DFT results

PBE+D3(BJ) gives Sn3S2Se4 (C2/m) (C2/m order with 44% unlike pairs) a mean atomic volume of 24.6 Å³ per atom. PBEsol gives ZrMoN2 (P-6m2) (ε_biax = -2% in the (10-10) plane) a mean atomic volume of 10.5 Å³ per atom. PBEsol gives NiAs-type CuSn (P63/mmc) a mean atomic volume of 18.3 Å³ per atom. In experiments on it, the volume is 19.33 Å³/atom (diffraction). r2SCAN+D3(BJ) gives Sn3PtS6Se2 (Cm) (at 2 GPa) a mean atomic volume of 21.4 Å³ per atom.